Computed values

ordered Cs0.75Li0.25Pb (Cmcm) / PBE / volume: 46.3 Å³/atom
Na2SnSe2 (P-3m1) / HSE06 / volume: 26.7 Å³/atom
Al2CuOs2Hf2 (I4mm) / r2SCAN / magnetic moment: 0.00 μB/atom
Mg2SnSiP4 (Pm) / r2SCANh / formation energy: -0.43 eV/atom
NaCs2SbBr6 (Fm-3m) / r2SCAN / magnetic moment: 0.00 μB/atom
CoCsCl3 (P63/mmc), double counting: following, kelvin: 600 / PBEsol+DMFT at 600 K / magnetic ions' share of the states at the poorer edge of that gap: 78 %
γ′-PtFe3N / r2SCAN+rVV10 / volume: 11.3 Å³/atom
CrTlS2 (R3m) / r2SCAN / largest atomic moment: 2.82 μB / magnetisation: 0.42 T / lead of parallel spins over the best other order: 0.9 meV per magnetic atom [measured: CrTlS2 (phase not stated): saturation moment per atom 0.497 μB (powder, 3 K)]
B2O2NH (Cc) / HSE06 / volume: 11.0 Å³/atom
Fe2LiF6 (P3) / r2SCAN+U / formation energy: -2.71 eV/atom
alpha-ZrNI (Pmmn) / r2SCAN / density: 5.09 g/cm³ / energy above competing phases: -140 meV/atom / cohesive energy: 5.56 eV/atom [measured: density 5.31 g/cm³ (FeOCl type, X-ray density, X-ray powder diffraction)]
antifluorite Cu2Se / HSE06 / density: 6.91 g/cm³ / energy above competing phases: 16 meV/atom [measured: density 6.835 g/cm³ (berzelianite, X-ray)]
CrBa3K3As4 (P63mc) / r2SCAN / volume: 34.0 Å³/atom
MnCuLiS2 (P-4m2) / PBE / formation energy: -0.71 eV/atom
MnNaF4 (I41md) / r2SCAN / density: 3.27 g/cm³ / energy above competing phases: 19 meV/atom / cohesive energy: 4.24 eV/atom
Ag2BaSiS4 (I-42m) / HSE06 / formation energy: -1.04 eV/atom
Zn4Cs3As5O18 (P321) / a learned potential, on a structure that the potential relaxed and DFT didn't / volume by a learned potential, on a structure that it relaxed and DFT didn't: 15.14 Å³ per atom / formation energy by a learned potential, on a structure that it relaxed and DFT didn't: -1.673 eV per atom / energy above rivals by a learned potential, on a structure that it relaxed and DFT didn't: 125 meV per atom
Cr3O4 (I41/amd) / r2SCAN / shear modulus: 70.6 GPa / Young's modulus: 186 GPa
Li4Si3O8 (I-4) / r2SCAN / density: 2.63 g/cm³ / energy above competing phases: 64 meV/atom / cohesive energy: 5.60 eV/atom
Mn4O3S (I222) / PBE / volume: 14.1 Å³/atom
Zn2Hg4Pr (I4/mmm) / r2SCAN / density: 11.72 g/cm³ / energy above competing phases: 144 meV/atom / states at Fermi level: 0.43 per eV per atom
ordered Te4I0.5Br0.5 (P1) / rev-vdW-DF2 / computed least direct gap: 0.49 eV
stannite-type ZnAg2GeS4 / a fit to the RPA's screening (on r2SCAN's bands) / inverse range of the screening: 1.27 Å⁻¹
Cs4MnSb2Cl12 (R-3m) / r2SCAN+U+rVV10 / magnetic moment: 0.00 μB/atom
CaB2H8 (P-4m2) / HSE06 / computed least direct gap: 5.64 eV
Ga2CuCoHf2 (P3m1) / r2SCAN / formation energy: -0.42 eV/atom
FeZr2 (I4/mcm), no spin / r2SCAN / computed band gap: 0.00 eV [measured: FeZr2 (I4/mcm): band gap 0 eV (a metal, no gap)]
LuCs3Sb2 (Ibam) / r2SCAN / volume: 49.9 Å³/atom
AgRaSeF (Cmme) / HSE06 / volume: 25.6 Å³/atom
Fe2Pb3F10 (Immm) / r2SCAN / formation energy: -2.43 eV/atom
CdCaO2 (R-3m) / r2SCANh / volume: 13.3 Å³/atom
RuKP (P213) / r2SCAN+rVV10 / magnetic moment: 0.00 μB/atom